compound	symmetry	system	theory	remark	calculated direct band gap [eV]	experiment
Al$_4$InN$_5$	R-3m	-1.5% biaxial strain in the (0001) plane	PBEsol	-	3.230	Al0.8In0.2N (alloy, P63mc): band gap = 4.24 eV (film, along c, 300 K, spectroscopic ellipsometry)
MoSeTe$_3$W	P3m1	-0.75% biaxial strain in the (0001) plane	GW (G₀W₀@LDA)	doubtful	1.070	-
Bi$_2$GaInO$_6$	P-6m2	at 3 GPa	HSE06@PBE	-	3.155	-
Ca$_2$O$_6$SnTi	I4/m	on the lattice of Sr2TiSnO6	TASK	-	3.732	-
AlP	P63mc	on the lattice of AlAs	HSE06@PBE	-	2.892	unstrained AlP (zincblende, F-43m): smallest direct gap = 3.63 eV (at zone centre, extrapolated to 0 K)
In2Al2AsPSb2	Pmm2	-	r²SCAN	-	0.480	-
HfSn3O8	I-42m	-	HSE06@PBE	-	3.635	-
Cs$_3$Sb	P6$_3$/mmc	on the lattice of Cs3As	r²SCAN	doubtful: the gap is so narrow that the bands may be crossed or inverted	0.154	unstrained Cs3Sb (alloy, Fd-3m): band gap = 1.6 eV (300 K)
Cl$_4$Hf	P2/c	-	HSE06@PBE	-	5.408	-
CdZnTe2	P3m1	at 6 GPa	HSE06@PBE	-	1.908	-
Ge$_4$SSe$_3$	Pm	on the lattice of Sn4SSe3	B3LYP	-	2.044	-
As$_5$Ga$_2$In$_3$	R3m	-	r2SCAN+D3(BJ)	doubtful: the gap is so narrow that the bands may be crossed or inverted	0.132	-
N$_2$OSiTi	Cc	-	B3LYP	-	4.127	-
CuS$_2$Sc	P3m1	-2.4% uniaxial strain along [0001], other dimensions held	GW (G₀W₀@LDA)	-	2.619	unstrained CuS2Sc (P3m1): smallest direct gap = 2.3 eV (optical absorption)
wurtzite BeTe	-	+1.5% uniaxial strain along [11-20]	HSE06@PBE	-	3.405	unstrained BeTe (F-43m): smallest direct gap = 4.1 eV (298 K)
Ge9Si7	P3m1	-	HSE06@PBE	doubtful: the step to a band edge, which was taken from another method's bands, may not hold here	0.937	-
V2MnCoAs2	R3m	-	PBE+U	-	0.773	-
GeIn$_3$SbSe$_7$	P3m1	-	rVV10	doubtful: the gap is so narrow that the bands may be crossed or inverted	0.451	-
Mg$_2$O$_6$SiTi	R3	+3% uniaxial strain along [0001], other dimensions held	PBE0	-	5.889	-
Ba3ZrTi2O9	P4/mmm	-	revPBE	-	2.021	-
BaO$_6$SrTi$_2$	Pmm2	-	HSE06	-	3.583	BaO6SrTi2 (alloy, Pm-3m): smallest direct gap = 3.96 eV (film, optical transmittance)
LiO$_2$Sb	R-3m	-	PBE	-	1.189	-
Br$_5$Mg$_4$P	P-62m	-	PBE0@PBE	-	3.685	-
WMoSe2Te2	P-6m2	+0.5% biaxial strain in the (0001) plane	LDA	-	0.339	-
BaCaHfTiO6	I-4	-	HSE06	-	4.379	-
Cd2SnZnO4	Pmm2	-0.5% uniaxial strain along [001]	PBE+D3(BJ)	-	1.558	-
AlBiS$_3$	R3c	-	HSE06	-	2.561	-
MgNb2O6	P42/mnm	-	LDA	-	2.066	MgNb2O6 (Pbcn): optical gap = 4.2 eV (single crystal, 15 K, optical absorption edge)
Mg$_2$O$_4$Si	Fd-3m	-	r²SCAN	-	5.966	Mg2O4Si (forsterite, Pnma): band gap = 8.8 eV (298 K, approximate value)
2H-SZn	-	-	GW (G₀W₀@PBE)	-	3.434	band gap = 3.91 eV (2H, 2 K, gap at Gamma)
AlGaInSb$_3$	Imm2	+0.5% uniaxial strain along [001]	HSE06@PBE	-	0.879	-
GaInO$_4$Zn	R3m	+1.6% biaxial strain in the (0001) plane, other dimensions held	HSEsol	-	2.561	unstrained GaInO4Zn (R-3m): band gap = 3.5 eV (single crystal)